Calculated properties

We ran vdW-DF-C09 on VBiC₂ in P3m1, trigonal and found that its atomic volume is 15.7 A^3/atom.
We ran LDA+SOC on a neutral Si-on-Ge antisite (next to 4 Si) in SnSi2Ge3 in P3m1 (24-atom cell) and found that its mean density of states in a window of roughly ±0.4 eV centred on E_F is 0.105 states/eV per atom.
When the (10-10) surface of Ti2VCN2 in P-3m1 (5.2 Å film) is calculated with vdW-DF-cx (remark: doubtful), the theoretical E_g is 0.00 eV.
When a sheet of platinum diselenide is calculated with revPBE, the theoretical largest eigenvalue gap in the neighborhood of the Fermi level is 1.528 eV and the theoretical electronic gap between occupied and empty levels is 1.528 eV.
When Zn_In (next to 4 As) in GaIn₂PAs₂ in Imm2, orthorhombic (1 in 10) is calculated with DFT (PBE), the energy of substitution is 0.44 eV.
We ran HSE06@PBE on CdZn₃S₂SeTe in Cm, monoclinic and found that its theoretical E_g is 1.26 eV.
When indium antimonide-I is calculated with revPBE+D3(BJ) (remark: doubtful), the polycrystalline longitudinal elastic wave velocity v_l is 3.411 km s⁻¹, the polycrystalline shear wave velocity is 1.654 km s⁻¹ and the θ_D from elastic constants is 169.2 K. Measurements on it find a longitudinal speed of sound of 3.7 km/s, a transverse speed of sound of 1.91 km/s (293 K) and a Debye temperature of 203 K (referred to 0 K).
We ran DFT-LDA on O substituting for P (site 2 of 3) in Ti6CP5 in P2/m (10% O) and found that its mean density of states in a window of roughly ±0.4 eV centred on E_F is 0.571 states/eV per atom.
We ran r2SCAN meta-GGA on the (100) surface of CuTi₂ in I4/mmm, tetragonal (5.8 Å film) and found that its WF is 3.55 eV.
We ran AM05 on neutral V_O (next to 1 Mg and 3 Zn) in ZnMgO₂ in P3m1, trigonal (36-atom cell, from the pure elements) (remark: doubtful: it includes the strain energy of another functional's geometry) and found that its energy of formation is 4.63 eV.
When Mo_W in Rh₂WTi in P4/mmm, tetragonal (25% Mo) is calculated with revPBE, the mean density of states in a window of roughly ±0.4 eV centred on E_F is 0.920 states/eV per atom.
We ran PBE0@PBE on the (010) surface of aluminum tantalate in Pbcn, orthorhombic (16.9 Å film) and found that its theoretical min. direct gap is 5.943 eV.
When a sheet of GeSb₂S₂Te₂ in R3m, rhombohedral (1 layer) is calculated with rVV10, the theoretical min. direct gap is 0.564 eV.
We ran r2SCAN meta-GGA on Sr₆KRb in P6̄m2, hexagonal and found that its mean density of states in a window of roughly ±0.4 eV centred on E_F is 1.134 states/eV per atom.
When scheelite-type lead tungstate in I4₁/a, tetragonal is calculated with DFT (PBEsol), the atomic volume is 14.8 A^3/atom. When it is measured, the volume is 14.81 Å³/atom (290 K, diffraction).
When Al substituting for Si in TaSiC2 in P63mc (1 in 8) is calculated with DFT (PBE), the mean density of states in a window of roughly ±0.4 eV centred on E_F is 0.333 states/eV per atom.